Within HSE06, calcite-type AlBO3 (R-3c) is found to have a computed lowest direct bandgap of 8.05 eV.
Within r2SCAN, Cl_i in Ni5Si2 (Cccm) (remark: with the framework broken) is found to have an Eb of one added Cl atom of -2.97 eV.
Within r2SCAN, Sc23MnY8O48 (P1) is found to have an E_f of -3.77 eV per atom.
Within RPBE, In5Te (Cm) (remark: +0.25 eV on another face) is found to have an E_ads(H) − E_ads(OH) (RPBE) of 0.45 eV.
Se12BrF71 (P1) was studied in optB86b-vdW, where its crystallographic density Dx equals 3.25 g/cm3 and its energy above the lowest-energy combination of other phases equals 14 meV atom⁻¹.
The (021) face of BaAs2O6 (C2/c) was studied in the study of adsorption in HSE06 (starting from r2SCAN's structures), where its E_ads(H) from HSE06 equals -0.34 eV.
Within r2SCAN, Rh2B (R3m) (no spin) is found to have an E_f of -0.25 eV per atom.
Within r2SCAN+rVV10, Rh2Cr2N (R-3m) is found to have a G-modulus of 139 GPa and a modulus of elasticity in tension of 345 GPa.
A neutral N vacancy in ThHf3N5 (Cmcm) (N-rich) was studied in r2SCAN, where its defect formation energy equals 4.30 eV.
NbO(AsO4) (P4/n) was studied in r2SCAN+rVV10, where its energy of the self-trapped hole level above the valence band maximum equals 1.75 eV and its EST (hole) equals 0.565 eV.
post-perovskite MgGeO3 (Cmcm) (start: r²SCAN) was studied in G0W0@r2SCAN, where its minimum direct G0W0 band gap (r2SCAN starting point) equals 5.60 eV and its direct QP gap minus fundamental QP gap (G_0W_0 from r2SCAN) equals 0.03 eV. Experiment gives MgGeO3 (Pbca) an optical gap of 5.68 eV (polycrystal, 295 K, diffuse reflectance).
Within r2SCAN, IrHf3N (Cmcm) is found to have a G-modulus of 99 GPa and a modulus of elasticity in tension of 255 GPa.